DFT results

Q: What does HSEsol give for anatase TiO2 in I41/amd?
A: The computed least direct gap is 4.02 eV.
As measured, it has a smallest direct gap of 3.5 eV (anatase).

Q: What does B3LYP give for hexagonal Ga3SmK3B12S12I in P6_322, #182 (on the r2SCAN structure) (remark: 4f levels left out)?
A: The computed least direct gap is 3.90 eV.
Experimentally, it has an optical gap of 2.35 eV (diffuse reflectance).

Task: estimate the RPBE result for TiS3 in P21/m.
Answer: computed least direct gap 0.29 eV
In experiments on TiS3 (P21/m), the band gap is 1.3 eV.

Q: What does G0W0@r2SCAN give for monoclinic Zn2MoO7Se in P2_1, #4 (on the r2SCAN structure)?
A: The computed least direct gap is 6.22 eV.

Task: estimate the HSE06+D3 result for rhombohedral scandium chromium oxide Sc3CrO6 in R-3, #148.
Answer: computed least direct gap 5.05 eV

Task: estimate the mBJ result for orthorhombic lithium gallium sulfide (on the r2SCAN structure).
Answer: computed least direct gap 4.41 eV
In experiments on it, the band gap is 4.15 eV.

Q: What does HISS give for tetragonal CdSr2Ge2OS6 in P-42_1m, #113 (on the r2SCAN structure)?
A: The computed least direct gap is 4.23 eV.
Experiment gives it a band gap of 3.13 eV (tetragonal).

Task: estimate the HSE06+D3 result for orthorhombic cesium hydroxide in Cmc2_1, #36.
Answer: computed least direct gap 5.62 eV

Task: estimate the PBE0 result for thio-LISICON Li4GeS4 (on the r2SCAN structure).
Answer: computed least direct gap 4.43 eV
Experimentally, it has a band gap of 4.13 eV (orthorhombic).

Q: What does MS2 give for monoclinic rubidium lead chloride RbPb2Cl5 in P2_1/c, #14?
A: The computed least direct gap is 4.03 eV.
Experiment gives it a band gap of 4.83 eV (monoclinic).

Task: estimate the r2SCAN result for mixed-valence perovskite AuCsBr3.
Answer: computed least direct gap 0.64 eV
When it is measured, the band gap is 1.6 eV.

Q: What does r2SCAN+D4 give for monoclinic lithium ytterbium tungsten oxide LiYbW2O8 in P2/c, #13?
A: The computed least direct gap is 0.99 eV.

Q: What does B3LYP give for cotunnite-type calcium hydride?
A: The computed least direct gap is 5.47 eV.

Q: What does PBEsol give for ilmenite sodium bismuthate(V)?
A: The computed least direct gap is 1.41 eV.

Task: estimate the optB88-vdW result for orthorhombic barium indium selenide Ba2In2Se5 in Pbca, #61.
Answer: computed least direct gap 1.29 eV

Q: What does DD-r2SCANH with spin-orbit coupling give for hexagonal Ba4Ge3S9Cl2 in P6_3, #173 (on the r2SCAN+rVV10 structure)?
A: The computed least direct gap is 4.62 eV.
In the lab, it shows a band gap of 2.91 eV (hexagonal).

Task: estimate the HSEsol result for rock-salt CaTe in Fm-3m.
Answer: computed least direct gap 3.43 eV

Q: What does r2SCANh give for trigonal calcium zinc nitride CaZn2N2 in P-3m1, #164?
A: The computed least direct gap is 1.81 eV.
Measurements on it find a band gap of 1.9 eV (crystalline CaZn2N2, powder, 300 K, optical absorption).

Q: What does HSE06 give for orthorhombic KInTe2O6 in Pnma, #62?
A: The computed least direct gap is 4.29 eV.

Task: estimate the PBE result for perovskite BaZrS3 in Pnma.
Answer: computed least direct gap 1.06 eV
Experiment gives BaZrS3 (Pnma) a band gap of 1.88 eV (powder, diffuse reflectance).

Q: What does DD-r2SCANH with spin-orbit coupling give for β-digallium triselenide (on the r2SCAN structure)?
A: The computed least direct gap is 2.37 eV.
When it is measured, the band gap is 1.98 eV (β, 300 K, electrical).

Q: What does HSE06 give for defect chalcopyrite zinc thiogallate?
A: The computed least direct gap is 3.49 eV.

Task: estimate the HSE06 result for monoclinic copper niobium oxide CuNb3O8 in P2_1/c, #14 (on the r2SCAN structure).
Answer: computed least direct gap 1.86 eV
Experimentally, it has a smallest direct gap of 1.45 eV (powder, optical absorption edge).

Task: estimate the B3LYP result for orthorhombic RbYTe2O6 in Pnma, #62.
Answer: computed least direct gap 5.04 eV

Task: estimate the CAM-B3LYP result for tetragonal calcium tungsten oxide in I4_1/a, #88 (on the r2SCAN structure).
Answer: computed least direct gap 8.92 eV

Q: What does r2SCAN0 give for NaBrO3 in P213?
A: The computed least direct gap is 7.68 eV.

Task: estimate the r2SCAN, corrected for spin-orbit coupling result for SiI4 in Pa-3.
Answer: computed least direct gap 3.03 eV

Task: estimate the G0W0@PBE result for cubic lithia in Fm-3m, #225 (on the r2SCAN structure).
Answer: computed least direct gap 8.32 eV

Task: estimate the LC-ωPBE result for monoclinic cesium indium telluride CsInTe2 in C2/c, #15 (on the r2SCAN+rVV10 structure).
Answer: computed least direct gap 6.80 eV

Q: What does r2SCAN give for triclinic lanthanum copper manganese sulfide La4Cu6MnS10 in P-1, #2?
A: The computed least direct gap is 1.85 eV.

Task: estimate the LAK result for cubic Ce3Pd3Bi4 intermetallic in I-43d, #220.
Answer: computed least direct gap 0.27 eV

Task: estimate the RPBE result for KH in Fm-3m.
Answer: computed least direct gap 3.65 eV